orthorhombic VCo5Ga6 in Immm, (010)-plane biaxial strain: +2% / r2SCAN / calculated bandgap energy: 0.00 eV
CuZnAlSe3 in Cm / HSE06 / calculated bandgap energy: 1.75 eV
tetragonal Sn4GeTe5 in I4, (001) biaxial strain, ε∥ = +3%, ε⊥ = 0 / WC / calculated bandgap energy: 0.66 eV
Ta6FeP2 in P-62m, +3.38% shear strain between [1-100] and [11-20] / HSE06 / calculated bandgap energy: 0.00 eV
monoclinic Mg2CdZnTe4 in Cm, -1.5% strain along [001], no Poisson relaxation / HSE06 / calculated bandgap energy: 2.33 eV
monoclinic Cs3NaAu2Sb2 in Pm / DSH / calculated bandgap energy: 1.63 eV
PbTi3O7 in P21/m / LDA / calculated bandgap energy: 1.98 eV
monoclinic LiH4PCO3 in P21/c, [010] axis strained uniaxially by +2.4% / HSE06+D3(BJ) / calculated bandgap energy: 7.60 eV
cubic GaGeBi2 in Fm-3m / HSE12s+SOC / calculated bandgap energy: 0.00 eV
tetragonal Ru2Al3 in I4/mmm / HSEsol / calculated bandgap energy: 0.00 eV
orthorhombic elemental nitrogen (N) in C2221, external pressure of 0.5 GPa / M06-SX / calculated bandgap energy: 10.12 eV; vs experiment: N2 (Pa-3): optical gap = 8.5 eV (film, 6 K, VUV absorption)
Y3AuIn5 in P-62m / HSE06 / calculated bandgap energy: 0.00 eV